DFT results

hybrid DFT (HSE06) run on RuW2AlN4 in P3m1 finished: average volume per atom = 11 Å³/atom
hybrid DFT (HSE06) run on tetragonal Ag2Cu5 in #139 finished: average volume per atom = 14 Å³/atom
DFT (r2SCAN) run on cubic ordered Sn0.125Si0.875C in #216 finished: average volume per atom = 11 Å³/atom
DFT (r2SCAN) run on triclinic InCdBiBr5Cl in #1 finished: average volume per atom = 36 Å³/atom
DFT (r2SCAN) run on trigonal Cu2GeTe3 (copper germanium telluride) in #157 finished: average volume per atom = 27 Å³/atom
DFT (r2SCAN) run on 4H-Ge in P63/mmc, -0.8% uniaxial strain along [11-20] finished: average volume per atom = 23 Å³/atom [measured: unstrained Ge (Fd-3m): volume 22.64 Å³/atom (298 K, diffraction)]
vdW-DF3-opt2 run on tetragonal WAuNi2 in #119 finished: average volume per atom = 13 Å³/atom
DFT-PBEsol run on tetragonal NbV2In in #123 finished: average volume per atom = 16 Å³/atom
DFT-PBEsol run on orthorhombic AuGa in #62 finished: average volume per atom = 17 Å³/atom [measured: volume 17.14 Å³/atom (diffraction)]
DFT-PBEsol run on Ba2FeTaO6 in Fm-3m (remark: not the ground state) finished: average volume per atom = 13 Å³/atom
r²SCAN+D3(BJ)-ATM run on cubic Cs2NaInH6 in #225, at 3 GPa finished: average volume per atom = 15 Å³/atom
LAK run on AlB2-type zirconium diboride, -2.4% uniaxial strain along [1-100] finished: average volume per atom = 10 Å³/atom [measured: unstrained ZrB2 (P6/mmm): volume 10.18 Å³/atom (diffraction)]
r²SCAN+D3(BJ) run on tetragonal MgTiGa6 in #123 finished: average volume per atom = 16 Å³/atom
SG4 run on In3GaAsPSb2 in Cm finished: average volume per atom = 29 Å³/atom
CAM-B3LYP run on trigonal Cd3HgZn2Te6 in #156 finished: average volume per atom = 33 Å³/atom
r²SCAN+SOC run on Zn3Cd2In2S8 in F222, -3.6% biaxial strain in the (001) plane finished: average volume per atom = 22 Å³/atom